Calculated properties

| formula | space group | system | functional | remark | result | experimental value |
|---|---|---|---|---|---|---|
| Al2O6Sr3 | I4/mmm | biaxially strained by -0.8% in the (001) plane | PET-OMAD-S+D3(BJ) (machine-learned potential) | - | mean lattice thermal conductivity at 300 K 9.782 W/(m K); lattice thermal conductivity across the c axis at 300 K 11.32 W/(m K); lattice thermal conductivity along the c axis at 300 K 6.698 W/(m K); mean lattice thermal conductivity at 300 K with a single isotope of each element 9.819 W/(m K) | - |
| Pd2PtSn | P4/mmm | biaxially strained by -3% in the (001) plane | rVV10 | without LO-TO splitting | highest zone-center phonon frequency 207 cm⁻¹ | - |
| β-NOTa | - | biaxially strained by -1% in the (001) plane | r2SCAN | - | volume 10.5 Å³ per atom | unstrained NOTa (P21/c): volume 10.76 Å³/atom (diffraction) |
| Fe4HfPd | F-43m | +2.25% shear, axes [110] and [001] | MACE-MPA-0 (machine-learned potential) | without LO-TO splitting | highest zone-center phonon frequency 249 cm⁻¹ | - |